According to r2SCAN, KReBr6 (R-3) (-1% biaxial strain in the (0001) plane) has a volume of 33.0 Å^3/atom.

According to OFR2, Y4LuP5 (I4/m, tetragonal) ((001) biaxial strain, ε = +3%) has a volume of 23.1 Å^3/atom.

At the PBEsol level, laitakarite (Bi4Se3) shows a volume of 29.6 Å^3/atom. As measured, Bi4Se3 (R-3m) has a volume of 30.08 Å³/atom (diffraction).

At the AM05 level, TiPd2 (I4/mmm, tetragonal) (external pressure of 10 GPa) shows a volume of 14.2 Å^3/atom.